| formula | space group | system | method | remark | result | experimental value |
|---|---|---|---|---|---|---|
| TlPbI2Br | P4/mmm | at 3 GPa | PET-MAD-S 1.6 (machine-learned potential) | - | atomic volume 40.9 A^3/atom | - |
| WMoSi4 | #3 | +3% (001) biaxial strain, out-of-plane dimension fixed | PET-OMat-S (machine-learned potential) | - | E_strained − E_unstrained 31.43 meV/atom; average in-plane stress (tensile positive) 11.37 GPa | - |
| TiSiC2 | #156 | - | SevenNet-0 (machine-learned potential) | - | formation energy from the elements -0.26 eV per atom | - |
| TiPdAlAs | #31 | uniaxially strained by +0.8% along [010] | DFT (PBE) | - | atomic volume 17.1 A^3/atom | - |
| Zn3S2Se | #156 | - | DFT (PBEsol) | - | atomic volume 20.3 A^3/atom | - |
| Bi2MgSnO6 | P4/mmm | - | PBEsol+D3(BJ) | doubtful: the gap is so narrow that the bands may be inverted | average electron effective mass 0.17 m₀ | - |
| Li2TaSbO6 | #146 | - | mBJ | doubtful | orientationally averaged effective hole mass (harmonic average) 2.708 m₀ | - |
| WC-type HfN | - | - | DFT (r2SCAN) | - | atomic volume 11.8 A^3/atom | HfN (Fm-3m): volume 11.53 Å³/atom (diffraction) |
| SrMn2P2 | #164 | - | DFT (LDA) | doubtful | atomic volume 16.8 A^3/atom | - |
| CoIr2Si6 | #164 | - | DFT (PBE) | - | atomic volume 14.7 A^3/atom | - |
| Si7C | #156 | - | DFT (PBEsol) | - | electronic DOS in a window of about ±0.2 eV centered on the Fermi energy 0.107 states/eV per atom | - |
| SnSi2CGe2 | #156 | - | DFT (PBEsol) | - | a 3.665 Å; cell parameter along the c axis 19.58 Å; calculated density 4.842 g/cm³; mean nearest-neighbour (NN) spacing 2.254 Å; distance from carbon to the closest atom in its first coordination shell 1.880 Å; first-shell C bond distance (max.) 2.203 Å | - |
| TaNbP2 | #187 | at p = 8 GPa | r²SCAN+rVV10 | without LO-TO splitting | highest Γ-point phonon frequency 425 cm⁻¹ | - |
| MgZnO2 | #156 | uniaxially strained by -1.5% along [1-100] | RPBE | - | E_strained − E_unstrained 1.119 meV/atom; σ_uniaxial (tensile > 0) -1.789 GPa | - |
| WMoO6 | #35 | uniaxially strained by +3% along [001] | DFT (PBE) | - | E_strained − E_unstrained 2.175 meV/atom; σ_uniaxial (tensile > 0) 1.671 GPa | - |
| BaAl2ZrO6 | #123 | - | MACE-MPA-0 (machine-learned potential) | without LO-TO splitting | highest Γ-point phonon frequency 831 cm⁻¹ | - |
| Ga4PAs2Sb | #121 | - | DFT (PBE) | - | computed E_g^dir 0.237 eV | - |
| MoNi4 | #87 | - | DFT (PBE) | - | electronic DOS in a window of about ±0.2 eV centered on the Fermi energy 1.063 states/eV per atom | - |
| SnSiGe2 | R3m | - | DFT (LDA) | - | electronic DOS in a window of about ±0.2 eV centered on the Fermi energy 0.065 states/eV per atom | - |
| Mg4Cu4S5Se3 | #160 | - | DFT (PBE) | doubtful: it includes the strain energy of another functional's geometry | formation energy from the elements -0.63 eV per atom | - |
| SnHfO4 | #113 | uniaxially strained by -3% along [110] | SevenNet-0 (machine-learned potential) | - | E_strained − E_unstrained 11.84 meV/atom; σ_uniaxial (tensile > 0) -10.14 GPa | - |
| ZnTe | F-43m | +2% biaxial strain in the (001) plane | MACE-MPA-0 (machine-learned potential) | - | atomic volume 30.3 A^3/atom | unstrained ZnTe (F-43m): volume 28.22 Å³/atom (diffraction) |
| SnSi3Ge4 | #8 | +0.8% biaxial strain parallel to (001) | DFT (PBE) | doubtful: the gap is so narrow that the bands may be crossed or inverted | computed E_g^dir 0.029 eV | - |
| Ga2InBAs4 | #6 | +3.6% (001) biaxial strain, out-of-plane dimension fixed | DFT (r2SCAN) | - | mean nearest-neighbour (NN) spacing 2.351 Å; distance from boron to the closest atom in its first coordination shell 2.142 Å; first-shell B bond distance (max.) 2.368 Å | - |
| Sc2GaN3 | #71 | constrained to the Sc2AlN3 lattice | DFT (PBEsol) | without LO-TO splitting | highest Γ-point phonon frequency 624 cm⁻¹ | - |
| Pb3CdTe4 | #74 | -1.6% biaxial strain parallel to (100) | DFT (PBEsol) | - | E_strained − E_unstrained 7.321 meV/atom; average in-plane stress (tensile positive) -2.333 GPa | - |
| Al2PSb | #160 | at p = 8 GPa | DFT (PBEsol) | - | lowest optical phonon frequency at Γ (imaginary shown as negative) 47.91 cm⁻¹ | - |
| Al2S3 | #167 | +1% biaxial strain parallel to (0001) | SevenNet-l3i5 (machine-learned potential) | without LO-TO splitting | highest Γ-point phonon frequency 402 cm⁻¹ | - |
| Sn3SSe3Te2 | - | nanosheet | hybrid DFT (HSE06) | doubtful | electron affinity (EA) 5.42 eV | - |
| W3Ta4 | R3m | - | PET-OMat-S (machine-learned potential) | without LO-TO splitting | highest Γ-point phonon frequency 172 cm⁻¹ | - |
| w-BN | - | -0.8% biaxial strain parallel to (11-20) | DFT (PBEsol) | - | a 2.528 Å; cell parameter along the c axis 4.172 Å; calculated density 3.551 g/cm³; mean nearest-neighbour (NN) spacing 1.549 Å; distance from nitrogen to the closest atom in its first coordination shell 1.549 Å; first-shell N bond distance (max.) 1.562 Å | unstrained BN (w-BN, P63mc): a = 2.55, c = 4.213 Å (298 K, X-ray structural analysis); unstrained BN (wurtzite, P63mc): density 3.48 g/cm³ (300 K) |
| AlB2-type LuB2 | - | - | DFT (r2SCAN) | - | atomic volume 11.2 A^3/atom | volume 11.26 Å³/atom (diffraction) |